orthorhombic GeSi2O6 in C222, uniaxially strained by +1% along [010]
functional: PBE0@PBE
calculated E_gap: 7.31 eV

Ge2SiN4 in I-42d, +2% biaxial strain in the (001) plane
functional: HSE06@PBE
calculated E_gap: 3.75 eV

rhombohedral Sb4SeTe5 in R-3m, -2.25% biaxial strain parallel to (001), zero out-of-plane strain
functional: LDA
calculated E_gap: 0.00 eV

Ge2COS in Cc, +1.5% biaxial strain in the (001) plane
functional: PBEsol
calculated E_gap: 1.39 eV

ilmenite-type MgSnO3, ordering with R-3 symmetry, 25% of pairs unlike
functional: HSE06@PBE
calculated E_gap: 4.40 eV
measured: MgSnO3 (phase not stated): optical gap = 3.38 eV (film, direct allowed, spray-deposited from 1:1 Mg:Sn solution, annealed at 500 C, Tauc plot)

orthorhombic BaAl2HfO6 in Imm2
functional: HSE06@PBE
calculated E_gap: 5.70 eV

trigonal GeHg2SnO5 in P3m1
functional: PBE+D3(BJ)
calculated E_gap: 0.00 eV

hexagonal Pd6GeSi2 in P-6, +3% biaxial strain parallel to (0001), zero out-of-plane strain
functional: PBE+D2
calculated E_gap: 0.00 eV

trigonal MgZnO2 in P3m1, under biaxial strain of +1% in the (0001) plane
functional: HSE06@PBE
calculated E_gap: 3.45 eV
measured: Mg0.5Zn0.5O (alloy): band gap = 4.5 eV (film)

tetragonal In5Sn7 in I4mm
functional: RPBE
calculated E_gap: 0.00 eV

rhombohedral Co8Ge5Si3 in R3
functional: RPBE
calculated E_gap: 0.00 eV

Zr2TiGeO8 in Cm, -2.4% biaxial strain in the (010) plane
functional: LDA
calculated E_gap: 2.95 eV

tetragonal TaNiGe2 in I4/mmm
functional: PBE
calculated E_gap: 0.00 eV

LiSbOTe in R3m
functional: HSE06@PBE
calculated E_gap: 1.04 eV

InAlPSb in Pmm2, +1.5% shear strain between [010] and [100]
functional: GW (G0W0@PBE)
calculated E_gap: 0.58 eV

trigonal TiPtS4 in P-3m1
functional: optB88-vdW
remark: doubtful: the gap is so narrow that the bands may be crossed or inverted
calculated E_gap: 0.13 eV

trigonal WMoSSe3 in P3m1
functional: PBE+D3(BJ)
calculated E_gap: 0.71 eV

trigonal Mo2SeTe3 in P3m1, uniaxially strained by -1% along [0001]
functional: rVV10
calculated E_gap: 0.48 eV

cubic LiAg2Ge in Fm-3m, fixed LiPd2Ge cell
functional: PBEsol
calculated E_gap: 0.00 eV

tetragonal SnGePb6 in P-42m, under biaxial strain of +1.5% in the (001) plane
functional: LDA
calculated E_gap: 0.00 eV

rhombohedral MoAsBr in R3m, under 2 GPa pressure
functional: GW (G0W0@PBE)
calculated E_gap: 0.59 eV

CuAu-type InGaP2, uniaxially strained by +1.5% along [110]
functional: HSE06@PBE
calculated E_gap: 1.67 eV
measured: unstrained Ga0.5In0.5P (alloy, F-43m): band gap = 1.85 eV (direct)

monoclinic YSc2InN4 in P2/m
functional: r2SCAN+D3(BJ)
calculated E_gap: 1.19 eV

In2GaAlAs4 in Pmm2, -2.4% biaxial strain in the (100) plane
functional: HSE06
calculated E_gap: 1.15 eV

monoclinic Ga4PAs3 in Pm
functional: r2SCAN+D3(BJ)
calculated E_gap: 1.16 eV
measured: Ga4PAs3 (alloy, F-43m): band gap = 1.72 eV (film, photoluminescence)

Na2ThF6 in P-62m
functional: PBEsol
calculated E_gap: 6.67 eV

Ba2BiTaO6 in R-3, +2% biaxial strain in the (0001) plane, other dimensions held
functional: PBE0@PBE
calculated E_gap: 4.48 eV
measured: Ba2BiTaO6 (R-3): band gap = 3.2 eV (film, 40 nm, optical absorption)

tetragonal La2RuAlO6 in I4/m
functional: HSE03
remark: doubtful: the run may have ended in a false, metastable or unconverged electronic or spin state
calculated E_gap: 0.00 eV

orthorhombic Ta2O5 in Pmm2
functional: HSE06
calculated E_gap: 3.37 eV
measured: Ta2O5 (phase not stated): band gap = 3.9 eV

AlBP2, two-dimensional crystal
functional: rSCAN
calculated E_gap: 1.87 eV

rhombohedral Cd2BiTaO6 in R-3, under biaxial strain of -3% in the (0001) plane
functional: PBE
calculated E_gap: 2.07 eV

rhombohedral Ti5Pt5Ge3Si2 in R3m, under biaxial strain of +2.4% in the (0001) plane
functional: LAK
calculated E_gap: 0.97 eV